According to DFT-LDA, VNbSe<sub>4</sub> [P-6m2, No. 187] (+0.8% biaxial strain in the (0001) plane) has a magnetic moment of 0.14 μB per atom.

Experiment gives unstrained Fe3O4 (magnetite, Fd-3m) a saturation moment per atom of 0.586 μB (0 K). At the GGA-PBE level, magnetite (triiron tetraoxide) [Fd-3m, No. 227] (+2.4% uniaxial strain along [111]) (remark: not the ground state) shows a magnetic moment of 1.95 μB per atom.

At the GGA-PBE level, PbTi<sub>2</sub>ZrO<sub>6</sub> [I-42m, No. 121] shows a magnetic moment of 0.14 μB per atom.

According to r²SCAN, CrSe<sub>2</sub>O<sub>6</sub> [P2<sub>1</sub>/c, No. 14] has a magnetic moment of 0.22 μB per atom.

According to GGA-PBEsol, a sheet of VS2 (-1.2% biaxial strain in its plane) (remark: doubtful) has a magnetic moment of 0.04 μB per atom.

According to MS2, a two-dimensional structure of cerium tritelluride (remark: doubtful) has a magnetic moment of 0.20 μB per atom.

According to TPSS, Ba<sub>2</sub>TiRuO<sub>6</sub> [P4/mmm, No. 123] (-0.5% biaxial strain in the (001) plane) (remark: doubtful) has a magnetic moment of 0.11 μB per atom.

According to PW91, Co<sub>5</sub>Cu<sub>3</sub> [P-6m2, No. 187] has a magnetic moment of 1.02 μB per atom.

At the optB88-vdW level, CdFeOS [R3m, No. 160] shows a magnetic moment of 0.93 μB per atom.

At the r²SCAN+rVV10 level, Nb3VO8 [P2/m] (-4.5% biaxial strain in the (001) plane) shows a magnetic moment of 0.19 μB per atom.

According to PBE+U, CrVO<sub>3</sub> [R32, No. 155] (-1% biaxial strain in the (0001) plane) has a magnetic moment of 0.00 μB per atom.

At the DFT-LDA level, LaCeH<sub>6</sub> [R-3m, No. 166] shows a magnetic moment of 0.13 μB per atom.

At the r²SCAN level, Co2Cu [I4/mcm] shows a magnetic moment of 1.24 μB per atom.

According to GGA-PBE, TaVSe<sub>5</sub> [I4mm, No. 107] has a magnetic moment of 0.12 μB per atom.

At the DFT-LDA level, Fe<sub>3</sub>Cu<sub>4</sub>In [Pmmm, No. 47] shows a magnetic moment of 0.86 μB per atom.

Experimentally, NiTiO3 (R-3) has a saturation moment per atom of 0.446 μB (in a saturating field, 1.5 K, pulsed-field magnetisation). According to revPBE, nickel titanium trioxide [R3c, No. 161] has a magnetic moment of 0.00 μB per atom.